Compound & Space group & System & measured & Method & Remark & Result \\
\hline
In$_{2}$NAs & P-4m2 & - & - & DFT (PBEsol) & - & cell parameter a 3.902 Å; c lattice constant 5.556 Å; crystal density 6.254 g/cm^3; mean distance to the closest neighbouring atom 2.324 Å; In–neighbour distance averaged over the 2 closest atoms 2.242 Å \\
(010) GeSi$_{2}$N$_{4}$ surface & P2$_{1}$/m & t$_{film}$ = 7.4 Å & - & DFT (PBE) & - & theoretical E$_{g}$ (direct) 1.013 eV \\
Mo2SSe3 & P-3m1 & neutral S-on-Mo antisite (next to 3 S and 3 Se), 36-atom cell, from the pure elements & - & MACE-MPA-0+D3(BJ) (machine-learned potential) & - & ΔE$_{f}$ 4.96 eV \\
wurtzite CdS & P63mc & (11-20) surface, 6.3 Å film & - & DFT (PBE) & - & surface energy σ 0.34 J/m^2 \\
(010) Sc$_{2}$YLaO$_{6}$ surface & Cm & t$_{film}$ = 6.8 Å & - & DFT (PBEsol) & - & E$_{vac}$ − E$_{CBM}$ 1.67 eV \\
(001) anatase-type IrO$_{2}$ surface & - & t$_{film}$ = 7.2 Å & - & DFT (PBEsol) & - & D(E) averaged from about 0.2 eV below to about 0.2 eV above E$_{F}$ 0.818 states/eV per atom \\
AlMnGe & - & (100)-oriented film, ca. 10 Å thick & - & DFT (PBE) & - & D(E) averaged from about 0.2 eV below to about 0.2 eV above E$_{F}$ 0.529 states/eV per atom; spin polarization around the Fermi energy -11.61 %; largest on-site spin moment 2.654 Bohr magnetons \\
CrTiN2 & P4/mmm & - & - & DFT (PBE) & - & largest on-site spin moment 2.402 Bohr magnetons \\
(110) B1 PbS surface & - & t$_{film}$ = 8.3 Å & PbS (Fm-3m): electron affinity = 4.6 eV (300 K) & DFT (PBE) & - & E$_{vac}$ − E$_{CBM}$ 3.24 eV \\
Sb$_{2}$SeSI$_{2}$ & Pmc2$_{1}$ & - & - & DFT-LDA & doubtful: it includes the strain energy of another functional's geometry & excess enthalpy over a mechanical mixture of Pnma SbSeI and Pnma SbSI 3.963 meV/atom \\
AuNiMn$_{2}$Sb$_{2}$ & R3m & Au$_{Ni}^{×}$ defect, supercell of 24 atoms & - & r2SCAN meta-GGA & - & D(E) averaged from about 0.4 eV below to about 0.4 eV above E$_{F}$ 0.195 states/eV per atom; spin polarization around the Fermi energy 50.95 %; total spin moment m$_{s}$ of the cell 36.93 Bohr magnetons; largest on-site spin moment 4.196 Bohr magnetons \\
Cu2In2HfSnO8 & Imm2 & - & - & MACE-MPA-0 (machine-learned potential) & - & volume 13.3 A^3/atom \\
Al$_{3}$In$_{5}$P$_{2}$Sb$_{6}$ & Pm & - & - & PET-OMat-S (machine-learned potential) & - & bulk elastic modulus 45 GPa \\
H$_{2}$CdO$_{2}$ & - & Va$_{O}^{×}$ defect in a sheet, supercell of 35 atoms & - & PBE0@PBE & doubtful & ionisation energy 5.73 eV \\
(111) L12 NiAu$_{3}$ surface & Pm-3m & t$_{film}$ = 9.2 Å & - & DFT (PBEsol) & doubtful & D(E) averaged from about 0.2 eV below to about 0.2 eV above E$_{F}$ 0.771 states/eV per atom \\
(11-20) SiSn surface & P6$_{3}$/mmc & t$_{film}$ = 3.8 Å & - & DFT (PBEsol) & - & D(E) averaged from about 0.2 eV below to about 0.2 eV above E$_{F}$ 0.626 states/eV per atom \\
FePt & R-3m & (11-20) surface, 6.7 Å film & bulk FePt (P4/mmm): band gap = 0 eV (metallic, no gap) & DFT (PBEsol) & - & theoretical band gap 0.00 eV \\
Al$_{4}$CuPt & I422 & Cu$_{Al}^{×}$ defect, 24-atom cell, chemical potentials of the pure elements & - & DFT (PBEsol) & - & ΔE$_{f}$ 0.76 eV \\
Ta4As3P & C2 & - & - & DFT-LDA & doubtful: it includes the strain energy of another functional's geometry & excess enthalpy over a mechanical mixture of I41md TaAs and I41md TaP 10.29 meV/atom \\
GaIn$_{3}$P$_{4}$ & P1 & Va$_{In}^{×}$ defect (site 2 of 3), 32-atom cell, chemical potentials of the pure elements & - & MACE-MPA-0+D3(BJ) (machine-learned potential) & - & ΔE$_{f}$ 2.57 eV \\
(010) NiTiS$_{2}$ surface & Imm2 & t$_{film}$ = 5.6 Å & - & DFT-LDA & - & vacuum work function 4.81 eV \\
MoSSe & Cm & Va$_{S}^{×}$ defect (site 1 of 3), supercell of 27 atoms & MoSSe (P3m1): optical gap = 1.78 eV (film, 1 layer, 0 K, photoluminescence of the neutral exciton) & DFT-LDA & doubtful & theoretical widest DOS gap near the Fermi level E$_{F}$ 0.383 eV \\
(010) Al$_{6}$As$_{5}$P surface & Cm & t$_{film}$ = 18.1 Å & - & r2SCAN meta-GGA & - & ionisation energy 5.66 eV \\
K$_{2}$SeS$_{2}$ & Cmc2$_{1}$ & - & - & DFT (PBEsol) & - & v$_{L}$ (polycrystal) 3.662 km/s; polycrystalline shear wave velocity 2.145 km/s; elastic Debye temperature θ$_{D}$ 237.4 K \\
Ga$_{4}$AsP$_{3}$ & P-43m & - & - & PET-MAD-S 1.6 (machine-learned potential) & - & VRH shear modulus G 46.82 GPa; polycrystalline Young's modulus (Hill) 115.8 GPa; excess enthalpy over a mechanical mixture of F-43m GaP and F-43m GaAs 7.842 meV/atom; Poisson's ratio (Voigt–Reuss–Hill average) 0.237; H$_{V}$ (empirical estimate) 7.070 GPa; v$_{L}$ (polycrystal) 5.525 km/s \\
(11-20) ferroelectric NbLiO$_{3}$ surface & R3c & t$_{film}$ = 5.1 Å & NbLiO3 (R3c): electron affinity = 1.5 eV & HSE06 hybrid DFT & - & E$_{vac}$ − E$_{CBM}$ 2.39 eV \\
NaK$_{3}$Te$_{2}$ & P-4m2 & - & - & DFT-LDA & - & E$_{form}$ -0.98 eV per atom \\
GaAlS3 & P-1 & Br substituting for S (next to 3 Al and 1 Ga), 1 in 18 & - & DFT (PBEsol) & doubtful: the moment doesn't fit the electron count, so bands are partly filled on this k-mesh & total spin moment m$_{s}$ of the cell 0.657 Bohr magnetons; largest on-site spin moment 0.144 Bohr magnetons \\
MnNb & R-3m & - & - & PET-OMat-S (machine-learned potential) & without LO-TO splitting & maximum zone-center phonon frequency (no LO-TO splitting) 210 1/cm \\
(010) WTa$_{2}$CN$_{2}$ surface & Amm2 & t$_{film}$ = 9.2 Å & - & PET-OMAD-S (machine-learned potential) & - & surface energy σ 3.27 J/m^2 \\
PbTaS$_{2}$ & P6$_{3}$/mmc & - & - & DFT (PBE) & - & volume 22.3 A^3/atom \\
Nb$_{2}$BaO$_{6}$ & P-31m & - & Nb2BaO6 (phase not stated): density = 5.44 g/cm³ & DFT (PBE) & - & crystal density 4.859 g/cm^3; mean distance to the closest neighbouring atom 2.082 Å; cell parameter a 5.377 Å; c lattice constant 5.720 Å; Nb–neighbour distance averaged over the 6 closest atoms 2.000 Å \\